{"compound": "Y(0001) on HfC(110) (rock salt structure)", "method": "r²SCAN+rVV10", "work of separation [J m-2]": 4.01, "W_adh (upper limit 2 × metal surface energy) [J m-2]": 2.42, "wetting angle θ [°]": 0}
{"compound": "Hf₃VTe₈", "space_group": "R3̄m", "method": "r²SCAN + SOC", "anisotropy constant K [MJ/m³]": 0.23, "magnetocrystalline energy [meV per magnetic atom]": 0.53}
{"compound": "FeNi₃", "space_group": "Imm2", "method": "r²SCAN + SOC", "Fe orbital moment for magnetization along the b axis [μ_B]": 0.060, "orbital contribution to the Fe magnetic moment with spins oriented along the a axis [μ_B]": 0.053}
{"compound": "marcasite-type RuSb₂", "system": "on the r2SCAN structure", "method": "G₀W₀@HSE06", "theoretical Eg [eV]": 0.50, "experiment": "band gap = 0.3 eV (powder, 300 K, thermal activation of conductivity)"}
{"compound": "KTl₂MnBr₆", "space_group": "P1̄", "method": "r²SCAN + SOC", "orbital magnetic moment of manganese with spins along [0.47 −0.11 1] [μ_B]": 0.037, "orbital magnetic moment of manganese with spins along [1 0.33 0.17] [μ_B]": 0.027}
{"compound": "BaPtGa4", "space_group": "Cmcm", "method": "r2SCAN meta-GGA", "principal component of the electric field gradient at the platinum site [×10²¹ V/m²]": -4.30, "(Vxx − Vyy)/Vzz at the Pt site": 0.59}
{"compound": "CH₅SeSBr₃", "space_group": "P1", "method": "r²SCAN+rVV10 shifted to the HSE06 gap", "real part of the complex refractive index at 589 nm": 1.75}
{"compound": "V₂O₅", "space_group": "Cc", "system": "Va_O defect, site 4a at 0.52 0.16 0.02", "method": "DD-RSH-CAM", "remark": "further charges may be stable", "(1+/2+) charge transition level above the VBM [eV]": 1.48}